First-principles data

PBE predicts that WPt (P4/mmm) has a density of states within about 0.2 eV of the Fermi level of 0.731 states/eV per atom and a mean Fermi velocity of 4.575 10⁵ m/s.

r2SCAN gives indium arsenide (InAs) (No. 123) (remark: doubtful) a density of states within about 0.2 eV of the Fermi level of 0.413 states/eV per atom and a mean Fermi velocity of 12.52 10⁵ m/s.

PET-OMat-S (machine-learned potential) gives ordered Ga0.5Al0.5N (No. 156) (ε_biax = +2.4% in the (0001) plane, all other strains zero) an energy relative to the unstrained cell of 17.59 meV/atom and a mean in-plane stress, positive in tension of 9.995 GPa.

PBEsol predicts that ZrTiMoC (P-6m2) has a volume of 15 Å³/atom.

r2SCAN gives lead carbonate (PbCO3) (No. 160) a lowest optical phonon at the zone centre (negative if imaginary) of 93.97 cm⁻¹.

PET-OMat-S (machine-learned potential) gives AlBN2 (No. 160) (-1% biaxial strain parallel to (0001)) (remark: without LO-TO splitting) a top optical phonon of 1003 cm-1.

WC predicts that CrFeB2 (Pmc21) has a density of states within about 0.2 eV of the Fermi level of 0.735 states/eV per atom, a spin polarisation near the Fermi level of -10.91 % and a largest spin moment on one atom of 1.397 μB.

PBE gives Ba2CuCrF8 (Fmmm) (+1.5% biaxial strain in the (100) plane) (remark: doubtful) a density of states within about 0.4 eV of the Fermi level of 0.388 states/eV per atom and a spin polarisation near the Fermi level of 43.12 %.

PET-OMAD-S (machine-learned potential) gives GeSiCSn (No. 160) a volume of 18 Å³/atom.

rSCAN predicts that VTi3O8 (No. 115) has a net moment of 0.1 μB/atom.

optB88-vdW predicts that platinum dibismuthide (PtBi2) (No. 139) (+1% biaxial strain parallel to (001)) has a density of states within about 0.2 eV of the Fermi level of 0.483 states/eV per atom, an energy relative to the unstrained cell of 1.489 meV/atom and a mean in-plane stress, positive in tension of 0.822 GPa.

r2SCAN gives Ti2Hf (No. 12) a volume of 19 Å³/atom.

PET-MAD-S 1.6 (machine-learned potential) gives Ca2Y2CBi2 (P-6m2) an energy of formation of -0.5 eV/atom.

MS2 predicts that ordered AlP0.5Sb0.5 (No. 156) (uniaxial [11-20] strain of -1.5%) has a mean electron mass of 0.19 m_e.

HSE06 gives Ti2LaKO6 (No. 38) a calculated smallest direct gap of 3.591 eV.

PBE predicts that ordered Hf0.5Zr0.5N (No. 156) (remark: doubtful: the k-mesh, or the interpolation on it, may be too coarse) has a density of states within about 0.4 eV of the Fermi level of 0.262 states/eV per atom.

LDA gives manganese telluride (MnTe) (No. 194) (-1.2% biaxial strain parallel to (0001)) a density of states within about 0.2 eV of the Fermi level of 1.222 states/eV per atom, a mean Fermi velocity of 2.329 10⁵ m/s, a spin polarisation near the Fermi level of -29.95 %, a largest spin moment on one atom of 1.498 μB, an energy relative to the unstrained cell of 3.405 meV/atom and a mean in-plane stress, positive in tension of -2.339 GPa. As measured, unstrained MnTe (NiAs type, P63/mmc) has an ordered moment of 5 μB (for Mn).

SevenNet-0 (machine-learned potential) gives Co2RhIr (No. 166) a bulk modulus of 249 GPa.

PBE0 gives cubic barium zirconate (No. 221) (+2% biaxial strain parallel to (110)) a calculated band gap of 5.2 eV. As measured, unstrained BaZrO3 (perovskite, Pm-3m) has a band gap of 5.0 eV (powder, optical spectroscopy).

PBE predicts that Mo3PbC2Ge2 (No. 35) has a volume of 19 Å³/atom.

r2SCAN predicts that Al2InP3 (No. 25) (uniaxial [010] strain of +3%) has a volume of 22 Å³/atom.

SevenNet-l3i5+D3(BJ) (machine-learned potential) predicts that ordered Hf1.5Ti1.5N2O3 (No. 8) has a volume of 13 Å³/atom.

HSEsol predicts that GaAl2B2N5 (R3m) (R3m order with 25% unlike pairs) has a calculated band gap of 3.9 eV.

r2SCAN gives RhNiF5 (No. 63) a net moment of 0.0 μB/atom.